Calculated properties

CoRuTa (P63/mmc, No. 194), 3 GPa by GGA-PBEsol -> atomic volume 13.3 Å^3/atom
GeMoO2 (C2/m, No. 12) by LDA -> atomic volume 11.4 Å^3/atom
Te (P3121, No. 152) by r²SCAN -> atomic volume 36.2 Å^3/atom [experimental value: volume 33.94 Å³/atom (diffraction)]
ordered In0.5Al0.5Bi (I-42d, No. 122) by r²SCAN -> atomic volume 35.2 Å^3/atom
Al4GaN5 (Immm), -2.4% biaxial strain in the (001) plane by GGA-PBEsol -> atomic volume 8.2 Å^3/atom
1T-Se2V by BEEF-vdW (remark: doubtful: it relaxed to a cell whose proportions differ from the given one's by over 8%) -> atomic volume 21.7 Å^3/atom
KLaO2 (R3m) by PET-OMat-S (machine-learned potential) -> atomic volume 19.3 Å^3/atom [experimental value: KLaO2 (R-3m): volume 18.49 Å³/atom (diffraction)]
B2NiW (Pm, No. 6) by HISS -> atomic volume 9.1 Å^3/atom
NiPtRu2 (Cmmm, No. 65), (100) in-plane biaxial strain of +1.6% by HSE03 -> atomic volume 13.4 Å^3/atom
LaCo2GeP (I4mm) by MACE-MPA-0 (machine-learned potential) -> atomic volume 16.1 Å^3/atom
B2ScTa (Amm2, No. 38) by r2SCAN+D3(BJ) -> atomic volume 11.9 Å^3/atom
Pt2AgZn (P4/mmm), at 6 GPa by AM05 -> atomic volume 14.4 Å^3/atom